{"formula": "NaCrSi2O6", "sg": "C2/c", "xc": "r2SCAN+rVV10", "net spin moment [μB/atom]": 0.30}
{"formula": "brucite Mg(OH)2", "sg": "P-3m1", "xc": "PBE+D3, Reuss's bound, as under hydrostatic pressure", "incompressibility [GPa]": 50, "measured": "bulk modulus 41.5 GPa (brucite, 298 K)"}
{"formula": "Ti2GeC MAX phase", "xc": "revTPSS", "average volume per atom [A^3/atom]": 13.1}
{"formula": "InAlP2", "sg": "I-42d", "case": "on the r2SCAN structure", "xc": "B3LYP", "calculated E_g^dir [eV]": 2.95, "measured": "In0.5Al0.5P (zincblende random alloy, F-43m): smallest direct gap 2.6 eV (film, low-temperature optical absorption)"}
{"formula": "diamond-cubic Ge", "sg": "Fd-3m", "xc": "vdW-DF2", "C33 [GPa]": 76.8, "C44 [GPa]": 41.3, "C66 [GPa]": 41.3, "measured": "C44 67.1 GPa (single crystal, 298 K)"}
{"formula": "Sr2Nb2O7", "sg": "Cmc21", "xc": "PBE+D3", "a-axis length [angstrom]": 3.964, "lattice constant b [angstrom]": 26.796, "cell length c [angstrom]": 5.742, "measured": "a = 3.933, b = 26.726, c = 5.683 Å (diffraction, on the paper's own axes)"}
{"formula": "CeCoIn5", "sg": "P4/mmm", "xc": "vdW-DF3-opt2", "formation energy [eV/atom]": -0.27}
{"formula": "C15 ScIr2", "sg": "Fd-3m", "xc": "BEEF-vdW", "formation energy [eV/atom]": -0.72, "measured": "formation enthalpy -199 kJ/mol, or -0.687 eV per atom (by direct synthesis calorimetry)"}
{"formula": "scheelite-type LiLuF4", "xc": "MS2", "formation energy [eV/atom]": -3.67}
{"formula": "hexagonal La2O3", "sg": "P-3m1", "xc": "BEEF-vdW, Reuss's bound, as under hydrostatic pressure", "incompressibility [GPa]": 105, "measured": "bulk modulus 102 GPa (powder, high-pressure X-ray diffraction)"}
{"formula": "GdAl2", "sg": "Fd-3m", "xc": "DFT-r2SCAN", "incompressibility [GPa]": 82, "measured": "bulk modulus 75.3 GPa"}
{"formula": "NbCo3", "sg": "P6_3mc", "case": "single point on the r2SCAN geometry", "xc": "RPA", "remark": "from ferromagnetic hcp Co", "formation energy [eV/atom]": -0.07, "measured": "NbCo3 (phase not stated): formation enthalpy -14.1 kcal/mol (298 K)"}
{"formula": "red bronze KMo3O9", "sg": "C2/m", "xc": "DFT-PBEsol", "a-axis length [angstrom]": 14.827, "lattice constant b [angstrom]": 7.659, "cell length c [angstrom]": 6.369, "∠(a, c) [degrees]": 92.47}
{"formula": "sphene (CaTiSiO5)", "sg": "C2/c", "xc": "SCAN, Reuss's bound, as under hydrostatic pressure", "incompressibility [GPa]": 129, "measured": "bulk modulus 131.4 GPa (titanite structure, A2/a, isothermal, high-pressure phase, fit to data above 3.6 GPa, K' fixed at 4, high-pressure X-ray diffraction)"}
{"formula": "olivine-type Mg2GeSe4", "xc": "BEEF-vdW", "formation energy [eV/atom]": -0.84}
{"formula": "Mo2S3", "sg": "P2_1/m", "xc": "MS2", "formation energy [eV/atom]": -0.72, "measured": "formation enthalpy -406.7 kJ/mol (monoclinic, 298 K)"}
{"formula": "chalcopyrite LiGaTe2", "sg": "I-42d", "xc": "MS2", "a-axis length [angstrom]": 6.329, "cell length c [angstrom]": 11.849, "measured": "a = 6.338, c = 11.701 Å (chalcopyrite, 300 K, powder XRD)"}
{"formula": "rock-salt RbCl", "sg": "Fm-3m", "xc": "vdW-DF-cx", "longitudinal sound velocity [km s⁻¹]": 3.05, "shear-wave speed [km s⁻¹]": 1.69, "T_D [K]": 161, "measured": "longitudinal speed of sound 3.07 km/s (298 K), transverse speed of sound 1.66 km/s (at 298 K), Debye temperature 168.9 K (from elastic constants, ultrasonic elastic constants at low temperature)"}
{"formula": "γ-CuBr", "sg": "F-43m", "xc": "AM05", "average volume per atom [A^3/atom]": 22.1, "measured": "volume 23.09 Å³/atom (diffraction)"}
{"formula": "Fe2P", "sg": "P-62m", "xc": "vdW-DF2", "formation energy [eV/atom]": -0.18, "measured": "formation enthalpy -161 kJ/mol (298 K)"}
{"formula": "B2 LuIr", "xc": "rVV10", "Ir spin moment [μ_B]": 0.00}
{"formula": "α-Zr", "xc": "revPBE+D3", "C33 [GPa]": 179, "C44 [GPa]": 23.7, "C66 [GPa]": 44.6, "measured": "C33 166 GPa (hexagonal, single crystal, 298 K), C44 32.14 GPa (hcp, single crystal, 298 K), C66 35.5 GPa (hexagonal, single crystal, 298 K)"}
{"formula": "NaCl-type LuN", "case": "single point on the r2SCAN geometry", "xc": "mTASK", "calculated E_g^dir [eV]": 1.60, "measured": "smallest direct gap 1.6 eV (optical interband edge)"}
{"formula": "spinel CdCr2Se4", "sg": "Fd-3m", "case": "cell and ions relaxed in r2SCAN+rVV10", "xc": "DFT-HSE06", "remark": "on the structure from r²SCAN+rVV10, of the electrons alone, at long wavelengths", "n": 2.96, "linear birefringence": 0.000, "measured": "refractive index 3.02 (spinel, 298 K)"}